First-principles data

crystal  symmetry  system  functional  remark  result  experiment
Mn2Fe  C2/m  -  MEAM (force field)  -  V/N 12.2 A^3/atom  -
Li3PS4  Pmn21  N substituting for S (site 2 of 3), 1 in 16  revPBE0  doubtful  calculated widest band gap in the vicinity of the Fermi level 2.346 eV  -
SiP  P-3m1  neutral P vacancy, 36-atom cell  HSE06+D3(BJ)  doubtful  total spin moment per cell 0.250 μB; maximum site-projected spin moment 0.013 μB  -
tetragonal RbKNaReO4  I-4  -  DFT (PBEsol)  -  V/N 17.7 A^3/atom  -
cubic GdHg  Pm-3m  (1 1 0) facet, 10.4 Å film  DFT (PBEsol)  -  WF 3.43 eV  -
orthorhombic NaNiO2  Pmmn  (0 1 0) facet, 6.8 Å film  optB88-vdW  -  net spin moment 0.08 μB per atom  -
cubic ZnO  F-43m  Ni_Zn center, 1 in 27  DFT (PBEsol)  -  substitution energy 2.48 eV  -
epsilon′-FeH  -  Co_Fe center (site 1 of 2), 25% Co  DFT (PBEsol)  -  density of states N(E) averaged over approximately E_F ± 0.4 eV 0.520 states/eV per atom; near-E_F spin polarization -26.28 %; total spin moment per cell 7.063 μB; maximum site-projected spin moment 2.107 μB  -
cubic LaYOs4  F-43m  Lu_Y center, 1 in 4  DFT (PBEsol)  -  substitution energy -0.01 eV  -
TaFeCo4  F-43m  Sc substituting for Ta, 1 in 4  r2SCAN meta-GGA  -  length of lattice vector a 6.647 angstrom; average bond length at the dopant site (16 nearest neighbors) 2.815 angstrom; lattice volume change on a per-atom basis 1.216 %  -
orthorhombic MgZn4Se4Te  Imm2  (0 1 0) facet, 8.2 Å film  r²SCAN+D4  -  IP 5.71 eV  -
scheelite-type CaMoO4  I41/a  Mg substituting for Ca, 1 in 8  DFT (PBEsol)  -  calculated widest band gap in the vicinity of the Fermi level 3.225 eV; calculated HOMO-LUMO gap 3.225 eV  undoped CaMoO4 (I41/a): band gap 4.76 eV (single crystal, optical absorption edge)
ZrRhCuSi2  I-4m2  (100) surface, 7.5 Å film  BLYP  -  WF 4.09 eV  -
TiS2I2  -  Cl_S center (site 1 of 2) in a sheet, 1 in 12  PET-OMat-S (machine-learned potential)  -  substitution energy 0.06 eV  -
hP12-WB2  P63/mmc  Sn_W center, 1 in 16  HSE06 hybrid DFT  -  substitution energy 5.68 eV  -
AgCu2GaS4  Pmn21  -  HSEsol  -  density of states N(E) averaged over approximately E_F ± 0.4 eV 0.511 states/eV per atom  -
cubic Ti6Sn2O  Fm-3m  -  SevenNet-l3i5 (machine-learned potential)  without LO-TO splitting  ω_max(Γ) 335 1/cm  -
As5P  Aem2  sheet, 2 layers  HSEsol  -  calculated bandgap 0.68 eV  -
SrScCuTe3  Cmcm  (110) surface, 4.0 Å film  r2SCAN meta-GGA  -  E_surf 0.56 J m⁻²  -
orthorhombic TaNb2Mo3  Pmma  (1 0 0) facet, 9.1 Å film  r²SCAN+SOC  -  WF 4.61 eV  -
rhombohedral YSc6InN8  R3m  neutral In_Sc center (site 3 of 6), 48-atom cell, from the pure elements  DFT (PBEsol)  -  ΔE_f 4.72 eV  -
cubic V3Mn  Fm-3m  (1 1 0) facet, 8.2 Å film  DFT (PBEsol)  -  density of states N(E) averaged over approximately E_F ± 0.2 eV 1.123 states/eV per atom  -
Mg6RhAg  I4/mmm  (100) surface, 11.4 Å film  rev-vdW-DF2  -  WF 4.14 eV  -
tetragonal Cs2CuMnCl6  I4/mmm  (1 0 0) facet, 7.2 Å film  r2SCAN meta-GGA  -  IP 5.83 eV  -
Ru2Co8In5Ga  I4/mmm  -  r2SCAN meta-GGA  -  net spin moment 0.76 μB per atom  -
AgAs2  P21/c  (100) surface, 11.7 Å film  PET-OMAD-S+D3(BJ) (machine-learned potential)  -  E_surf 0.70 J m⁻²  -
hexagonal Zr3PtPd2Al3  P-62m  (10-10) facet, 17.9 Å film  r2SCAN meta-GGA  -  mean nearest-neighbour distance 2.650 angstrom; distance between the top and bottom atomic planes of the slab 16.33 angstrom; shortest nearest-neighbor distance 2.557 angstrom  -
monoclinic CuBiO2  C2/m  (0 1 0) facet, 3.6 Å film  HISS  -  IP 6.00 eV  -
tetragonal Au2PdSn  I-4m2  Ag_Pd center, 1 in 8  r²SCAN+SOC  doubtful  density of states N(E) averaged over approximately E_F ± 0.4 eV 0.420 states/eV per atom  -
Nb2Pt2SeS3Te4  -  2D form  rSCAN  doubtful: it includes the strain energy of another functional's geometry  mixing enthalpy ΔH_mix with respect to NbPtSe2Te2 and NbPtS2Te2 in the same 2D structure 1.042 meV per atom  -
Sr2PtIn6  P-3m1  (10-10) surface, 5.7 Å film  DFT (PBEsol)  -  E_surf 0.57 J m⁻²  -
tetragonal NaAuC2  P4/mmm  -  MS-PBEl  -  V/N 19.2 A^3/atom  -